Simulation summary

Task: estimate the DFT-r2SCAN result for As2 Au3 Cs1 Rb2 (R-3m, #166).
Answer: volume 31.2 A^3/atom

Q: What does DFT-HSE06 give for a (10-11)-oriented Ga2 In1 La4 surface (R-3m, #166) (13.4 Å thin film)?
A: The theoretical E_gap is 0.00 eV.

Task: estimate the DFT-HSE06 result for a neutral vacant oxygen site (next to 1 Te) in Ba2 La2 Ni1 O12 Te2 (R-3, #148) (38-atom supercell).
Answer: theoretical largest gap near E_F 2.929 eV, theoretical energy separation between the highest filled and lowest empty states 2.929 eV, total spin magnetic moment of the cell 4 μB and maximum local spin moment 1.758 μB

When bulk Mo0.5W0.5S2 (alloy, 2H, P63/mmc) is measured, the smallest direct gap is 1.94 eV (80 K, reflectance spectroscopy).
Task: estimate the HSE06+D3(BJ) result for an ultrathin sheet of Mo1 S4 W1 (Cmm2, #35) (4-layer slab).
Answer: theoretical smallest direct gap 2.160 eV